orthorhombic SiS2 (space group Ibam), +2.4% biaxial strain in the (001) plane, other dimensions held by PBE+D3(BJ) → calculated energy band gap 2.72 eV
β-TaNO (space group No. 14) by GGA-PBE → lattice parameter a 5.008 Å, cell length b 5.066 Å, c lattice constant 5.226 Å, ρ_calc 10.72 g/cm³, mean nearest-neighbour distance 2.036 Å, lattice angle β of the conventional cell 99.69 degrees [measured: a = 4.967, b = 5.035, c = 5.183 Å (baddeleyite (monoclinic), 300 K, powder XRD, on the paper's own axes)]